First-principles data

SevenNet-l3i5 (machine-learned potential) gives AgInTe2 [R-3m] a heat of formation of -0.19 eV per atom. As measured, AgInTe2 (I-42d) has a formation enthalpy of -115.1 kJ/mol (powder, 298 K, solid-state EMF at 420-489 K).
PET-OMAD-S (machine-learned potential) gives Ca4BiAs [I4mm] (at 2 GPa) a lowest optical-branch frequency at the BZ center (negative for an imaginary mode) of 71.64 cm-1.
LAK predicts that orthorhombic Sr₂Tl₂NP [Pmmm, No. 47] (at 2 GPa) has a density of states within about 0.2 eV of the Fermi energy of 0.441 states/eV per atom.
DFT-LDA gives NbW2CN2 [P-6m2] (-1.2% uniaxial strain along [0001]) a lattice parameter along the a axis of 2.896 angstrom, a c lattice constant of 8.369 angstrom, a crystallographic density Dx of 13.68 g/cc, an average nearest-neighbour interatomic distance of 2.170 angstrom, a minimum distance from Nb to its nearest neighbors of 2.201 angstrom and a longest Nb bond length in the first coordination shell of 2.201 angstrom.
PBE0@PBE gives tetragonal SnCdO₂ [P4mm, No. 99] (on the lattice of SnZnO2) a calculated min. direct gap of 2.139 eV.
DFT-LDA predicts that Sr2ScTaO6 [P4/mmm] (+1.8% shear strain between [110] and [001]) (remark: doubtful) has a directionally averaged hole effective mass (harmonic mean) of 1.380 m₀.
GGA-PBEsol gives anatase (titanium(IV) oxide) (+1% biaxial strain in the (001) plane) a lowest optical-branch frequency at the BZ center (negative for an imaginary mode) of 122.4 cm-1.
revPBE predicts that brannerite-type cadmium metavanadate [C2/m, No. 12] (+1% biaxial strain in the (010) plane) (remark: doubtful) has an effective mass of electrons of 1.70 m₀.
GGA-PBEsol gives orthorhombic TiWSi₄ [Amm2, No. 38] (-2% uniaxial strain along [100]) a V/N of 13.7 A^3/atom.
PET-OMat-S (machine-learned potential) gives tetragonal CsLiCoF₄ [P4/mmm, No. 123] (remark: not the ground state) a bulk elastic modulus of 35 GPa.
rev-vdW-DF2 predicts that orthorhombic beryllium dichloride [Ibam, No. 72] (on the lattice of BeBr2) has a lowest optical-branch frequency at the BZ center (negative for an imaginary mode) of 44.00 cm-1.
GGA-PBEsol gives orthorhombic barium dihydride [Pnma, No. 62] (-2.4% uniaxial strain along [100]) a lattice parameter along the a axis of 6.473 angstrom, a unit cell dimension b of 4.143 angstrom, a c lattice constant of 7.724 angstrom, a crystallographic density Dx of 4.468 g/cc, an average nearest-neighbour interatomic distance of 2.623 angstrom and a minimum distance from Ba to its nearest neighbors of 2.546 angstrom. In the lab, BaH2 (orthorhombic cotunnite-type, Pnma) shows a = 6.782, b = 4.16, c = 7.843 Å (298 K, Pnma setting, neutron powder diffraction, on the paper's own axes). In the lab, unstrained BaH2 (orthorhombic, Pnma) shows a density of 4.16 g/cm³ (298 K).
GGA-PBEsol gives cubic Ce₃InO [Pm3̄m, No. 221] a heat of formation of -1.34 eV per atom.
PET-MAD-S 1.6 (machine-learned potential) predicts that PtPdTe4 [C2/m] (+0.8% biaxial strain in the (001) plane) has a V/N of 26.1 A^3/atom.
GGA-PBEsol gives hexagonal TaAl₅ [P6₃22, No. 182] a heat of formation of -0.16 eV per atom.
PBE+D3(BJ) gives trigonal ordered In₀.₇₅Ga₀.₂₅Te₀.₂₅Se₀.₇₅ [P3m1, No. 156] (at 2 GPa) a V/N of 27.8 A^3/atom.
DFT-LDA predicts that orthorhombic Pd₃Au₃Sn₂ [Pmm2, No. 25] (-0.8% biaxial strain in the (001) plane) has a density of states within about 0.2 eV of the Fermi energy of 0.408 states/eV per atom.
PET-MAD-S 1.6+D3(BJ) (machine-learned potential) gives GeSSe [P3m1] (remark: without LO-TO splitting) an ω_max(Γ) of 362 cm-1.
WC predicts that monoclinic ordered W₀.₅Mo₀.₅S₁.₇₅Se₀.₂₅ [Pm, No. 6] has a calculated band gap of 0.74 eV.
GFN1-xTB (tight binding) predicts that wurtzite InN [P63mc] (+2.4% shear strain between [0001] and [1-100]) has a lowest optical-branch frequency at the BZ center (negative for an imaginary mode) of 67.79 cm-1.
PET-MAD-S 1.6 (machine-learned potential) predicts that trigonal ordered Ge₀.₅Si₄.₅C [P3m1, No. 156] (+1.5% biaxial strain in the (0001) plane) has a V/N of 17.5 A^3/atom.
GGA-PBEsol predicts that an atomically thin sheet of Cr₄S₃OBr₄ (+2% biaxial strain in its plane) (remark: doubtful) has a CBM depth below vacuum of 5.43 eV.
GGA-PBE gives monoclinic NiCu₃Al₈ [C2, No. 5] a density of states within about 0.4 eV of the Fermi energy of 0.370 states/eV per atom.
r²SCAN+D3(BJ) gives TeO2 [P42/mnm] a bulk elastic modulus of 166 GPa. In the lab, TeO2 (tetragonal, P41212) shows a bulk modulus of 44.4 GPa.
optB88-vdW gives hexagonal carbon dioxide [P6₂22, No. 180] (at 9 GPa) a calculated band gap of 6.22 eV.
PBE+D3(BJ) predicts that trigonal elemental selenium [P3₁21, No. 152] (+2% uniaxial strain along [11-20], other dimensions held) has a directionally averaged hole effective mass (harmonic mean) of 0.233 m₀, a strain-induced change in total energy of 0.868 meV atom⁻¹ and a uniaxial stress (tension positive) of 0.637 GPa. Experimentally, unstrained Se (trigonal, P3121) has a hole mass of 1.4 m_e (density-of-states).
GGA-PBEsol gives tetragonal LiAuRe₂O₈ [I4̄, No. 82] a heat of formation of -1.40 eV per atom.
PET-OMat-S (machine-learned potential) gives trigonal Zn₃SSeTe [P3m1, No. 156] (+1.5% biaxial strain in the (0001) plane) a V/N of 24.9 A^3/atom.
PET-OMAD-S (machine-learned potential) gives trigonal GaAl₂N₃ [P3̄m1, No. 164] a V/N of 8.7 A^3/atom.
GGA-PBE predicts that a sheet of HfMoSe2Te2 has a density of states within about 0.2 eV of the Fermi energy of 0.580 states/eV per atom, a degree of spin polarisation around EF of -15.21 % and a maximum spin magnetic moment on a single atom of 0.267 μB.
PET-MAD-S 1.6 (machine-learned potential) gives rhombohedral ordered Cd₀.₅Mg₀.₅S₀.₅Te₀.₅ [R3m, No. 160] (+3% biaxial strain in the (10-10) plane) a V/N of 29.7 A^3/atom.
DFT-LDA predicts that rhombohedral VGe₂Sb [R3m, No. 160] has a density of states within about 0.2 eV of the Fermi energy of 0.763 states/eV per atom and an average Fermi velocity of 2.484 10⁵ m/s.